PET-OMat-S (machine-learned potential) gives orthorhombic Sr3As4 (Fdd2) a volume of 29.3 Å³/atom. Experiment gives it a volume of 28.30 Å³/atom (diffraction). SevenNet-l3i5 (machine-learned potential) predicts that trigonal Ga3AlIn2N6 (P31m) has a volume of 12.9 Å³/atom. SevenNet-0+D3(BJ) (machine-learned potential) predicts that rhombohedral MoW3S8 (R3m) has a volume of 17.3 Å³/atom. PET-OMAD-S (machine-learned potential) gives orthorhombic HfZr3Se8 (C222) a volume of 25.0 Å³/atom.